At the PBEsol level, Ni₅AuZn₆ (Pmmm) shows a volume of 12 Å³ per atom.

At the LDA level, a two-dimensional (2D) nanosheet of GeSSe (with the lattice vectors of SnSSe) shows an electron affinity of 6.2 eV.

At the MACE-MPA-0 (machine-learned potential) level, W₂CrO₉ (Cmmm) shows a shear modulus (Hill average) of 68.95 GPa and a Young's modulus (Hill average) of 176.8 GPa.

At the PBEsol level, a two-dimensional (2D) nanosheet of TiNI (+4% uniaxial strain along the shortest lattice vector) shows an energy relative to the unstrained cell of 13.90 meV/atom and a uniaxial stress, positive in tension of 4.635 N/m.

At the PBEsol level, alpha-PbF₂ ((010) biaxial strain, ε = -1%) shows a hole mass (harmonic mean over directions) of 1.656 m_e, an energy relative to the unstrained cell of 0.789 meV/atom and a mean in-plane stress, positive in tension of -0.816 GPa.

According to PBE+rVV10L, ordered Ge₀.₅Sn₀.₅O (P4mm) has an electron effective mass of 0.30 electron masses.

According to PW91, AlB2-type ZrB₂ has a density of states within about 0.2 eV of the Fermi level of 0.099 states/eV per atom.

At the PBE level, ScInN2 (P3m1) shows an electron effective mass of 0.21 electron masses.

At the AM05 level, Sc₂AlN₃ (C2/m) (remark: doubtful: it includes the strain energy of another functional's geometry) shows an energy relative to the Immm order of -8.544 meV/atom.

At the Stillinger-Weber (force field) level, CdZnSeTe (R3m) ((0001) biaxial strain, ε = +1.6%) (remark: without LO-TO splitting) shows a highest zone-center phonon of 293 cm⁻¹.

According to HSE06, CdHgSbCl (P3m1) has a theoretical band gap of 0.0 eV.

At the optB88-vdW level, a two-dimensional (2D) nanosheet of Sb₂S₃ shows an electron affinity of 5.6 eV.

At the PBE+D3(BJ) level, ordered Mg₀.₅Zn₀.₅Te (P3m1) shows a hole mass (harmonic mean over directions) of 0.284 m_e.

Measurements on unstrained InN (P63mc) find a volume of 15.39 Å³/atom (diffraction). According to GFN1-xTB (tight binding), wurtzite InN (P63mc) (+1% biaxial strain in the (0001) plane) has a volume of 18 Å³ per atom.

According to HSE06@PBE, cristobalite-type BAsO₄ ((110) biaxial strain, ε = +3%) has a theoretical band gap of 6.4 eV.

According to HSE06+D3(BJ), Ge₄SnSiN₈ (R3m) ((0001) biaxial strain, ε = +0.5%) has a theoretical band gap of 2.8 eV.